compound; symmetry; system; functional; result; measured
KSr4O4F; I4/m, no. 87; -; HSEsol; cell volume per atom 17.0 A^3/atom; -
ThIrPd; I4/mmm, no. 139; -; r²SCAN; formation energy from the elements -0.81 eV atom⁻¹; -
AlCrO3(AsO4); P1; -; r²SCAN; formation energy from the elements -1.94 eV atom⁻¹; -
MgAl2B6; P6/mmm, no. 191; NM calculation; GGA-PBE; "density ρ 3.00 g/cm³; energy of cohesion 5.21 eV atom⁻¹; N(E_F) 0.10 per eV per atom"; -
YAu6Cd; P4/mmm, no. 123; -; GGA-PBE; formation energy from the elements -0.39 eV atom⁻¹; -
TaI3Br; C2/m, no. 12; -; r²SCAN; electronic contribution to the dielectric constant from r2SCAN 6.57; -
TiInB; P63/mmc; -; r²SCAN; calculated band gap E_g 0.00 eV; -
Fe2VO5; C2/c; -; HSE06; total magnetic moment per atom 0.00 μ_B/atom; -
TaNiOs2; C2/m, no. 12; -; r²SCAN; "density ρ 18.40 g/cm³; energy of cohesion 7.45 eV atom⁻¹; N(E_F) 0.61 per eV per atom"; -
HfF; R-3m; -; r2SCAN+rVV10; total magnetic moment per atom 0.00 μ_B/atom; -
Cs2MnCl4; I4/mmm, no. 139; -; r2SCAN+U; calculated lowest direct bandgap 4.80 eV; -
CeAl2C2; P-3m1, no. 164; -; r²SCAN; cell volume per atom 13.4 A^3/atom; -
Sr2AlUO6; Fm-3m; -; r2SCAN+U; cell volume per atom 13.2 A^3/atom; -
Mn3Rh; I4/mmm; -; r²SCAN; cell volume per atom 14.1 A^3/atom; -
Li2AgSn; Fm-3m, no. 225; -; GGA-PBE; formation energy from the elements -0.31 eV atom⁻¹; -
Ra3FeRuO7; I4mm; -; r²SCAN; "density ρ 8.47 g/cm³; ΔE vs. competing phases 41 meV/atom; energy of cohesion 5.10 eV atom⁻¹; N(E_F) 0.09 per eV per atom"; -
LiH2(BH4); Fdd2, no. 43; -; HSE06; cell volume per atom 8.9 A^3/atom; -
NiAc2TcO6; P21/c, no. 14; -; r2SCAN+U; density ρ 9.02 g/cm³; -
K2HfCl6; Fm-3m, no. 225; -; r2SCAN+rVV10; total magnetic moment per atom 0.00 μ_B/atom; -
orthorhombic NiGe; -; -; r²SCAN; calculated band gap E_g 0.00 eV; -
RbCeAuSe3; Cmcm; -; r2SCAN+rVV10; formation energy from the elements -1.39 eV atom⁻¹; -
Tm6C2O5; R-3m, no. 166; -; r²SCAN; "density ρ 10.33 g/cm³; ΔE vs. competing phases 42 meV/atom"; -
BiMg2AlSe5; P3m1, no. 156; -; DD-RSH-CAM with spin-orbit coupling; calculated DD-RSH-CAM minimum direct gap minus fundamental gap 0.15 eV; -
Nb2N3; Pnma, no. 62; -; r²SCAN; compression modulus 327 GPa; bulk modulus 300 GPa (compression in a diamond anvil cell)